Computed values

| compound | symmetry | case | experiment | method | remark | highest Γ-point phonon frequency [1/cm] |
|---|---|---|---|---|---|---|
| Na2HgSiS4 | I-42m | - | - | r2SCAN meta-GGA | without LO-TO splitting | 528 |
| Na2CdSnTe4 | I-4 | using the Na2ZnSnTe4 cell parameters | - | DFT (PBEsol) | without LO-TO splitting | 198 |
| InGa2BP4 | Pm | using the InGa2BAs4 cell parameters | - | r2SCAN meta-GGA | without LO-TO splitting | 546 |
| B2 TiRu | - | - | - | DFT-LDA | without LO-TO splitting | 237 |
| Sb2Al2N3P | P3m1 | - | - | SevenNet-l3i5 (machine-learned potential) | doubtful: it relaxed to a cell whose proportions differ from the given one's by over 8%; without LO-TO splitting | 693 |
| FeCu2Ga4 | I4/mmm | under biaxial strain of -1% in the (100) plane | - | HSE06 hybrid DFT | without LO-TO splitting | 307 |
| SiGe3 | I-42d | - | - | PET-OMAD-S (machine-learned potential) | without LO-TO splitting | 388 |
| Rb2HfCl2I4 | C2/m | uniaxially strained by +1% along [100] | - | DFT (PBEsol) | without LO-TO splitting | 289 |
| YNi4Ge | Cmmm | - | - | DFT (PBEsol) | without LO-TO splitting | 322 |
| Ta2TiCo9 | P-3m1 | under biaxial strain of -1.5% in the (0001) plane | - | r2SCAN meta-GGA | without LO-TO splitting | 321 |
| kotulskite (PdTe) | P63/mmc | -2.25% uniaxial strain along [0001], other dimensions held | - | DFT (PBEsol) | without LO-TO splitting | 212 |
| SnS2 (stannic sulfide) | Fd-3m | - | SnS2 (P-3m1): highest zone-centre phonon = 339 cm⁻¹ (single crystal, room-temperature far-infrared reflectivity) | DFT (PBEsol) | without LO-TO splitting | 315 |
| Ta2Ti2GeSi | P4mm | +2.25% shear strain between [110] and [001] | - | r2SCAN meta-GGA | without LO-TO splitting | 420 |
| B5N4Sb | Imm2 | using the B5N4As cell parameters | - | r2SCAN meta-GGA | without LO-TO splitting | 1170 |
| ScInGa2N4 | P3m1 | at 3 GPa | - | DFT (PBEsol) | without LO-TO splitting | 693 |
| Hf2MgN | Cmcm | - | - | r2SCAN meta-GGA | without LO-TO splitting | 543 |
| In4GaSb5 | Imm2 | -2.4% biaxial strain in the (001) plane | - | r2SCAN meta-GGA | without LO-TO splitting | 211 |
| Rb2TiCl4Br2 | I4/mmm | +2.4% biaxial strain in the (001) plane, other dimensions held | - | DFT (PBEsol) | without LO-TO splitting | 327 |
| Be2PAt | I-42d | - | - | DFT (PBEsol) | without LO-TO splitting | 675 |
| Ba2RuZnO6 | Fm-3m | uniaxially strained by -2% along [111] | - | r2SCAN meta-GGA | not the ground state; without LO-TO splitting | 723 |
| SnCdSeTe | Pmn21 | using the SnGeSeTe cell parameters | - | rVV10 | without LO-TO splitting | 185 |
| MnPt3Ga2 | P-3m1 | - | - | SevenNet-0 (machine-learned potential) | not the ground state; without LO-TO splitting | 181 |
| Nb3W | Pm-3n | +3.38% shear strain between [001] and [110] | - | HSE06 hybrid DFT | without LO-TO splitting | 250 |
| InCuSe2 | R-3m | on the lattice of YCuSe2 | unstrained InCuSe2 (I-42d): highest zone-centre phonon = 212 cm⁻¹ (unpolarised far-infrared reflectivity) | rev-vdW-DF2 | without LO-TO splitting | 271 |